Computed values

We ran GFN1-xTB (tight binding) on Pb5STe4 (I4/mmm) (remark: without LO-TO splitting) and found that its highest zone-center phonon frequency is 263 cm-1.
When 4H-ZnS (initially P63mc) is calculated with r2SCAN (remark: without LO-TO splitting), the highest zone-center phonon frequency is 340 cm-1. Experiment gives ZnS (F-43m) a highest zone-centre phonon of 277 cm⁻¹ (Raman scattering at room temperature).
We ran Stillinger-Weber (force field) on ordered Cd₀.₅Hg₀.₅S (No. 115) ([110] axis strained uniaxially by +2%) (remark: without LO-TO splitting) and found that its highest zone-center phonon frequency is 367 cm-1.
We ran MACE-MPA-0 (machine-learned potential) on wurtzite CdO (remark: without LO-TO splitting) and found that its highest zone-center phonon frequency is 422 cm-1. Measurements on CdO (rocksalt, Fm-3m) find a highest zone-centre phonon of 262 cm⁻¹ (infrared measurements).
We ran r2SCAN+rVV10 on cubic ZrC (remark: without LO-TO splitting) and found that its highest zone-center phonon frequency is 411 cm-1. As measured, it has a zone-centre TO phonon of 13 THz (zone-centre optical mode, TO and LO not distinguished).
We ran GFN1-xTB (tight binding) on willemite-II Si₃N₄ (remark: without LO-TO splitting) and found that its highest zone-center phonon frequency is 751 cm-1. When Si3N4 (beta, P63/m) is measured, the highest zone-centre phonon is 1045 cm⁻¹ (ceramic, 300 K, micro-Raman).
We ran PET-OMAD-S (machine-learned potential) on Hf₃Bi₂S₃ (No. 189) (remark: without LO-TO splitting) and found that its highest zone-center phonon frequency is 375 cm-1.
We ran MACE-MPA-0 (machine-learned potential) on CdZnSi2O6 (R3) (remark: without LO-TO splitting) and found that its highest zone-center phonon frequency is 749 cm-1.
We ran PET-MAD-S 1.6+D3(BJ) (machine-learned potential) on AgPO3 (Fd-3m) (remark: without LO-TO splitting) and found that its highest zone-center phonon frequency is 852 cm-1.
We ran LCBOP (force field) on C (No. 227) ([001] axis strained uniaxially by -3%) (remark: without LO-TO splitting) and found that its highest zone-center phonon frequency is 1261 cm-1. As measured, unstrained C (diamond, Fd-3m) has a highest zone-centre phonon of 1332 cm⁻¹ (single crystal, T2g, Raman).
When GaAlS3 (Pmn21) is calculated with MACE-MPA-0+D3(BJ) (machine-learned potential) (remark: without LO-TO splitting), the highest zone-center phonon frequency is 545 cm-1.
We ran EAM (force field) on TiW (No. 65) ((001) biaxial strain, ε∥ = -3%, ε⊥ = 0) (remark: without LO-TO splitting) and found that its highest zone-center phonon frequency is 308 cm-1.
We ran LDA on GaN (P63/mmc) (remark: without LO-TO splitting) and found that its highest zone-center phonon frequency is 614 cm-1. In the lab, GaN (F-43m) shows a highest zone-centre phonon of 552 cm⁻¹.
We ran r2SCAN on ordered Sc₀.₅Al₀.₅N (No. 166) (uniaxial [112̄0] strain of +3%, laterally clamped) (remark: without LO-TO splitting) and found that its highest zone-center phonon frequency is 679 cm-1.
When B1 AlN is calculated with PBEsol (remark: without LO-TO splitting), the highest zone-center phonon frequency is 478 cm-1. In experiments on AlN (F-43m), the highest zone-centre phonon is 646 cm⁻¹ (film, infrared spectroscopic ellipsometry).
When TiWB₃ (No. 63) is calculated with SevenNet-0 (machine-learned potential) (remark: without LO-TO splitting), the highest zone-center phonon frequency is 708 cm-1.
When PtGe (F-43m) is calculated with PET-OMAD-S (machine-learned potential) (remark: without LO-TO splitting), the highest zone-center phonon frequency is 236 cm-1.
We ran PBEsol on TiTaAl₂ (No. 47) (remark: without LO-TO splitting) and found that its highest zone-center phonon frequency is 322 cm-1.
We ran PBEsol+D3 on Cd3Hg2S3Se2 (R3m) (remark: without LO-TO splitting) and found that its highest zone-center phonon frequency is 312 cm-1.
We ran LDA on Ni₂NCl (No. 115) (remark: without LO-TO splitting) and found that its highest zone-center phonon frequency is 776 cm-1.
When ordered In₀.₅Ga₀.₂₅Al₀.₂₅Sb (No. 115) is calculated with PBE (remark: without LO-TO splitting), the highest zone-center phonon frequency is 300 cm-1.
We ran SevenNet-l3i5+D3(BJ) (machine-learned potential) on ZrSn₂Si₃O₁₂ (No. 1) (remark: without LO-TO splitting) and found that its highest zone-center phonon frequency is 1065 cm-1.
We ran LDA on ordered Ga₀.₅Al₀.₅Sb (No. 156) ((112̄0) biaxial strain, ε∥ = -4.5%, ε⊥ = 0) (remark: without LO-TO splitting) and found that its highest zone-center phonon frequency is 366 cm-1.
We ran PBEsol on Sn₃PtS₈ (No. 166) (remark: without LO-TO splitting) and found that its highest zone-center phonon frequency is 337 cm-1.
When rhombohedral Sb (R-3m) (+2% uniaxial strain along [11-20], other dimensions held) is calculated with PET-OMAD-S (machine-learned potential) (remark: without LO-TO splitting), the highest zone-center phonon frequency is 135 cm-1. Experiment gives unstrained Sb (rhombohedral beta-antimony, R-3m) a highest zone-centre phonon of 150.1 cm⁻¹ (Raman microscopy).
When Nb₂CN (No. 164) (under biaxial strain of +2% in the (0001) plane) is calculated with PBE (remark: without LO-TO splitting), the highest zone-center phonon frequency is 688 cm-1.
We ran GFN1-xTB (tight binding) on SnGe7 (Amm2) (remark: without LO-TO splitting) and found that its highest zone-center phonon frequency is 240 cm-1. Measurements on Ge0.875Sn0.125 (alloy, diamond cubic, biaxially strained, Fd-3m) find a highest zone-centre phonon of 295 cm⁻¹ (film, 125 K, Raman spectroscopy).
We ran LDA on 1T-HfSe₂ (under biaxial strain of +1.5% in the (0001) plane) (remark: without LO-TO splitting) and found that its highest zone-center phonon frequency is 212 cm-1.
We ran PBE on LuBiAl₂O₆ (No. 123) (pressure: 7.5 GPa) (remark: without LO-TO splitting) and found that its highest zone-center phonon frequency is 817 cm-1.
We ran PET-OMAD-S (machine-learned potential) on lonsdaleite Si (remark: without LO-TO splitting) and found that its highest zone-center phonon frequency is 500 cm-1. When Si (P63/mmc) is measured, the highest zone-centre phonon is 516 cm⁻¹ (4-layer polytype, powder, Raman at room temperature).
When an isolated sheet of ReSSe (at the lattice parameters of WSSe) is calculated with PBE (remark: without LO-TO splitting), the highest zone-center phonon frequency is 367 cm-1.
When In₆SbAs₂P₃ (No. 157) (under biaxial strain of -1% in the (0001) plane) is calculated with GFN1-xTB (tight binding) (remark: without LO-TO splitting), the highest zone-center phonon frequency is 335 cm-1.